Compound & Symmetry & System & Method & Remark & Result & measured \\
\hline
monoclinic ZrO2 & P21/c & C on O's site next to Cl on O's site & HSE06 hybrid DFT & a level of C_O–Cl_O may be missing & metastable (6+/5+) thermodynamic transition level above the valence band edge 2.10 eV; metastable (6+/5+) thermodynamic transition level below the conduction band edge 3.10 eV; metastable (5+/4+) thermodynamic transition level above the valence band edge 2.45 eV; metastable (5+/4+) thermodynamic transition level below the conduction band edge 2.76 eV; metastable (3+/2+) thermodynamic transition level above the valence band edge 2.90 eV; metastable (3+/2+) thermodynamic transition level below the conduction band edge 2.31 eV & - \\
wurtzite aluminum nitride & - & carbon–carbon defect pair (C_N–C_N) & r2SCAN meta-GGA & - & metastable (2+/+) thermodynamic transition level above the valence band edge 0.93 eV; metastable (+/0) thermodynamic transition level above the valence band edge 0.66 eV & - \\
Cu2InAlS4 & I-42m & (100) surface, ending in 2 S over Cu2InAl, from the bulk band edges & HSE06 hybrid DFT & - & conduction band minimum below the vacuum level 3.45 eV & - \\
hafnium ditelluride (HfTe2) & R-3m & - & r2SCAN+rVV10 & - & E_exfol 17.5 meV/Å²; energy of exfoliation 80 meV per atom; E_exf (lower-energy stacking) 20.1 meV/Å²; work function of the layer 4.82 eV; layer thickness between outermost atomic planes 3.48 Å & - \\
SnMg4Se6 & Cc & tin on the magnesium site (Sn_Mg), 4a position (0.13, 0.1, 0.79), optimal growth conditions for forming this defect & r2SCAN+rVV10 with HSE06 band edges & further charges may be stable & formation energy for E_F in the middle of the band gap 0.33 eV & - \\
RhLa2Si3 & P6/mmm & (10-10) facet, outermost layer a half-occupied layer of La, subsurface 2 Si & r2SCAN meta-GGA & - & vacuum work function 2.60 eV & - \\
PdRh2Sc4 & R-3m & (01-12) facet, outermost layer a half-occupied layer of Pd, subsurface 2 Sc & r2SCAN meta-GGA & - & azimuthally averaged tensile surface stress 2.5 N/m & - \\
Ba2CuSi2O7 & P-421m & (201) surface, ending in O (out of SiO) over half a plane of O, half a plane of O, SiO, Si (out of SiO) and 2 Ba & r2SCAN meta-GGA & - & outward displacement of the outermost O atoms relative to the slab centre -0.47 Å & - \\
Mg3Al2Si3O12 & Ia-3d & B on Si's site & r2SCAN with HSE06 band edges & further charges may be stable & emission bandwidth at room temperature for electron capture by a center of charge 0 0.95 eV & - \\
CaHfS3 & Pnma & Nb on Hf's site, in the growth that favours it most & r2SCAN with HSE06 band edges & further charges may be stable & E_form at the VBM (q = +1) -0.43 eV; E_form at the VBM (q = 0) 0.98 eV; E_form at the VBM (q = -1) 2.78 eV; E_form at the VBM (q = -2) 4.97 eV & - \\
ScY2N3 & P-3m1 & nitrogen-site carbon (C_N), Wyckoff 2d, x = 1/3, y = 2/3, z = 0.85, chemical potentials most favourable to this defect & r2SCAN with HSE06 band edges & - & formation energy for E_F in the middle of the band gap 1.02 eV & - \\
Co3YO6 & C2/m & oxygen-site fluorine (F_O), 8j site, fractional coordinates 0.23, 0.33, 0.69, in equilibrium with the competing phases the host would decompose into & r2SCAN with HSE06 band edges & further charges may be stable & E_form at the VBM (q = +1) 0.12 eV; E_form at the VBM (q = 0) 2.68 eV; E_form at the VBM (q = -1) 5.71 eV & - \\
CaGe4O9 & C2 & calcium-site vacancy (V_Ca) & r2SCAN with HSE06 band edges & - & number of unpaired spins in charge state +2 2; number of unpaired spins in charge state +1 1; number of unpaired spins in charge state 0 0.00; number of unpaired spins in charge state -1 1; number of unpaired spins in charge state -2 0.00 & - \\
C14H20CoCuN4O12 & P-1 & (-111) facet, outermost layer H, subsurface H and O, from the bulk band edges & r2SCAN+rVV10 & - & valence band maximum below the vacuum level 4.68 eV & - \\
zirconium monogermanide (ZrGe) & Pnma & (001) facet, outermost layer Zr, subsurface Ge & r2SCAN meta-GGA & - & specific surface energy 1.41 J/m² & - \\
La4Si2O7S3 & I4_1/amd & oxygen-site vacancy (V_O), 16h site at (0, 0.03, 0.17), under the most favorable growth conditions for the defect & r2SCAN with HSE06 band edges & further charges may be stable & E_form at the VBM (q = +2) -2.47 eV; E_form at the VBM (q = +1) -0.21 eV; E_form at the VBM (q = 0) 1.34 eV & - \\
Cu2Lu2O5 & Pna2_1 & (110) facet, outermost layer CuO, subsurface a half-occupied layer of Lu, O and Lu & r2SCAN meta-GGA & - & specific surface energy 1.21 J/m² & - \\
CuNb2O6 & Pbcn & (001) surface, ending in O over O and O, from the bulk band edges & r2SCAN meta-GGA & - & valence band maximum below the vacuum level 6.85 eV & - \\
shandite SnInCo3S2 & - & (0001) facet, outermost layer S, subsurface Co3Sn, from the bulk band edges & HSE06 hybrid DFT & - & conduction band minimum below the vacuum level 5.23 eV & - \\
InGaN2 & I-42d & Si on Ga's site & HSE06 hybrid DFT & - & (+/0) thermodynamic transition level above the valence band edge 1.49 eV; donor ionization energy (+/0) 0.01 eV & - \\
perovskite bismuth indate & Pna2_1 & - & r2SCAN meta-GGA & - & average volume per atom 14.2 A^3/atom & volume 13.99 Å³/atom (diffraction) \\
sodium diselenide (Na2Se2) & P6_3/mmc & (10-10) facet, outermost layer Na (out of NaSe2), subsurface 2 Se (out of NaSe2) and 2 Na & r2SCAN+rVV10 & - & azimuthally averaged tensile surface stress 0.2 N/m & - \\
Li6O(PO4)Br & F-43m & (110) surface, ending in 2 Li over O & r2SCAN meta-GGA & - & energy of the lowest unoccupied surface state below the CBM 0.97 eV; azimuthally averaged tensile surface stress 0.0 N/m & - \\
Co0.746Ni0.254 & Fm-3m & chemically disordered alloy & r2SCAN meta-GGA & - & alloy mixing energy E_mix 10.7 meV per atom; enthalpic interaction parameter 0.056 eV per shared site; total spin moment per atom 1.55 μB per atom; ρ_calc 9.15 g/cm^3; volume in excess of the Vegard's law prediction -0.7 % & - \\
Pt2B & Pnnm & (100) surface, ending in half a plane of Pt over B & r2SCAN meta-GGA & - & azimuthally averaged tensile surface stress 1.3 N/m & - \\
In5PdLa & P4/mmm & (100) facet, outermost layer 3 In, subsurface LaPdIn2 & r2SCAN meta-GGA & - & vacuum work function 4.22 eV & - \\
CuLuSrS3 & Cmcm & strontium-site lithium (Li_Sr) & HSE06 hybrid DFT & - & acceptor ionization energy (0/-) 0.05 eV; (0/-) thermodynamic transition level below the conduction band edge 2.22 eV & - \\
HoCoGe2 & Cmcm & (001) surface, ending in HoCoGe2 over HoCoGe2 & r2SCAN meta-GGA & - & azimuthally averaged tensile surface stress 2.4 N/m & - \\
Ir3Cr & Pm-3m & neutral iridium-site vacancy (V_Ir), Ir-rich chemical potentials & r2SCAN meta-GGA & - & defect formation energy 2.75 eV & - \\
AlSr3N3 & P2_1/c & (001) facet, outermost layer Sr, subsurface N & r2SCAN meta-GGA & - & outward displacement of the outermost Sr atoms relative to the slab centre 0.08 Å & - \\
wurtzite GaN & P63mc & As on N's site next to Be on Ga's site & HSE06 hybrid DFT & As_N–Be_Ga(+4) can rearrange into a lower defect; As_N–Be_Ga(+4) has rearranged away from the named sites; As_N–Be_Ga(+4) may not be converged; As_N–Be_Ga can rearrange into a lower defect & metastable (4+/3+) thermodynamic transition level above the valence band edge 0.36 eV; metastable (4+/3+) thermodynamic transition level below the conduction band edge 2.84 eV & - \\
La3Ir0.125Nb0.875O7 & Cmcm & chemically disordered alloy & r2SCAN meta-GGA & - & average volume per atom 15.0 A^3/atom & - \\